DFT results

Crystal & Space group & Case & Method & Remark & Result & expt. \\
\hline
BeSe2 & P63/mmc & at 2 GPa & PBEsol & - & density of states within about 0.2 eV of the Fermi level 0.182 states/eV per atom; enthalpy relative to the Pnnm structure 89.95 meV/atom & - \\
FeCu7 & Fm-3m & - & MACE-MPA-0 (machine-learned potential) & - & bulk modulus 133 GPa & - \\
Al5CoPt4 & P4/mmm & - & SevenNet-0 (machine-learned potential) & without LO-TO splitting & highest zone-center phonon frequency 363 cm-1 & - \\
Ba2ZnS3 & Pnma & +1.6% biaxial strain in the (001) plane, other dimensions held & optB88-vdW & - & mean electron effective mass 0.59 m_e & - \\
BaKP & F-43m & biaxial ε_∥ = +1.2%, (110) plane & r2SCAN & - & energy relative to the unstrained cell 1.286 meV/atom; mean in-plane stress, positive in tension 0.517 GPa & - \\
CdCu2GeS2Te2 & P1 & - & PBEsol & - & energy relative to the Fmm2 order 14.01 meV/atom & - \\
SnCoMnZr & F-43m & - & WC & - & density of states within about 0.2 eV of the Fermi level 0.318 states/eV per atom; mean Fermi velocity 1.515 10⁵ m/s & - \\
InPtTi6 & Pm-3 & at 6 GPa & r2SCAN & - & lattice constant a 5.053 Å; density 7.684 g/cm³; mean distance to the nearest neighbour 2.525 Å; shortest distance from In to its first shell of neighbours 2.848 Å; longest distance from In to its first shell of neighbours 2.848 Å; change in volume -3.917 % & - \\
Sr4Ba2N3H3 & C2/m & biaxial ε_∥ = +0.5%, (010) plane & PBEsol & doubtful & hole mass (harmonic mean over directions) 1.520 m_e & - \\
Re3Fe2Co3 & Pm & - & HSE06 & - & density of states within about 0.4 eV of the Fermi level 0.513 states/eV per atom; spin polarisation near the Fermi level -12.84 %; largest spin moment on one atom 3.213 μB & - \\
Co2B & I4/mcm & +0.5% uniaxial strain along [110] & PBEsol & - & net magnetic moment 0.60 μB/atom & Co2B (I4/mcm): net moment = 0.54 μB/atom (at a low temperature, by magnetometry, on a single crystal) \\
Sn5Ge3O8 & P4mm & biaxial ε_∥ = +1.2%, (001) plane & HSE06@PBE & - & theoretical band gap 1.15 eV & - \\
Mn2HfAs2 & I4/mmm & biaxial ε_∥ = -0.5%, (110) plane & PBEsol & - & volume 14.5 Å³/atom & - \\
CO2 & P42/mnm & at 1 GPa & r²SCAN+rVV10 & - & volume 12.3 Å³/atom & CO2 (Pa-3) at ambient pressure: volume = 14.82 Å³/atom (150 K, diffraction) \\
AgCu2Bi4 & R-3m & at 1.5 GPa & MACE-MPA-0 (machine-learned potential) & - & volume 24.4 Å³/atom & - \\
rock salt chromium monocarbide & - & biaxial ε_∥ = -2%, (001) plane & WC & - & density of states within about 0.2 eV of the Fermi level 1.014 states/eV per atom; mean Fermi velocity 3.224 10⁵ m/s & - \\
Y2Ge2Te7 & C2/m & - & PBEsol & - & formation energy -0.44 eV/atom & - \\
hafnium(IV) nitride & Pnma & - & PBEsol & - & shear modulus (Hill average) 106.5 GPa; Young's modulus (Hill average) 275.2 GPa; Poisson's ratio (Hill average) 0.292; longitudinal speed of sound in a polycrystal 5.541 km/s; transverse speed of sound in a polycrystal 3.004 km/s & - \\
GaAlIn2Sc8 & Imm2 & biaxial ε_∥ = +4.5%, (100) plane & HSE06 & - & density of states within about 0.4 eV of the Fermi level 0.838 states/eV per atom & - \\
Zr2Ta2S6TeSe & Cm & - & r2SCAN & - & formation energy -1.35 eV/atom & - \\
C9H9ClN2O2 & P-1 & biaxial ε_∥ = +2.4%, (001) plane & SevenNet-0+D3(BJ) (machine-learned potential) & - & energy relative to the unstrained cell 0.473 meV/atom; mean in-plane stress, positive in tension 0.329 GPa & - \\
Co3Pt2 & P-3m1 & - & LDA & - & theoretical band gap 0.00 eV & - \\
Zn6HgS7 & R3m & - & Stillinger-Weber (force field) & - & volume 20.5 Å³/atom & - \\
Cd6S2SeTe3 & P3m1 & - & HSE06 & - & theoretical band gap 0.86 eV & - \\